Calculated properties

Compound, Symmetry, System, Functional, Atomic volume [Å³ per atom], lab value
Ga3N2As, I-4m2, "biaxial ε∥ = -4.5%, (100) plane", PET-OMAD-S (machine-learned potential), 13.9, -
hexagonal close-packed Ru, -, -, PBE, 13.9, volume = 13.57 Å³/atom (diffraction)
Pt3Cd, Pm-3m, -, r²SCAN, 16.2, -
ReTaAs3, Cm, -, SevenNet-l3i5 (machine-learned potential), 18.0, -
TiSi2O6, C222, "C222 site ordering, fraction of unlike pairs = 67%", rigid-ion Morse (force field), 15.5, -
CaZrSi2, Amm2, "biaxial ε∥ = -1%, (001) plane", PBEsol, 19.2, -
TaNb2P3, I4/mmm, at 8 gigapascals, CHGNet 0.3.0 (machine-learned potential), 15.4, -
hexagonal MoP, -, "biaxial ε∥ = -0.5%, (0001) plane", PBEsol, 14.0, unstrained MoP (P-6m2): volume = 14.35 Å³/atom (diffraction)
ordered Hf1.5Zr0.5N, Amm2, "biaxial ε∥ = +0.75%, (100) plane", PBE, 15.8, -
Sr2CaHf2O7, I4mm, at 3 gigapascals, PET-MAD-S 1.6 (machine-learned potential), 14.1, -
CdSiO3, Pmn2_1, at 2 gigapascals, r²SCAN, 12.0, "CdSiO3 (P21/c) at ambient pressure: volume = 12.62 Å³/atom (293 K, diffraction)"
FeNiSi2O6, C2/c, -, PBE+U, 10.8, -
ordered Si0.5Ge0.25Sn0.25, Pmma, uniaxial strain ∥ [100]: -0.8%, GFN1-xTB (tight binding), 24.8, -
NbCoCu, Imma, -, PET-OMat-S (machine-learned potential), 13.3, -
Hf3Si3As8, Imm2, -, LDA, 21.0, -
BN, F-43m, "biaxial ε∥ = -1%, (001) plane", GFN1-xTB (tight binding), 5.8, unstrained BN (F-43m): volume = 5.91 Å³/atom (diffraction)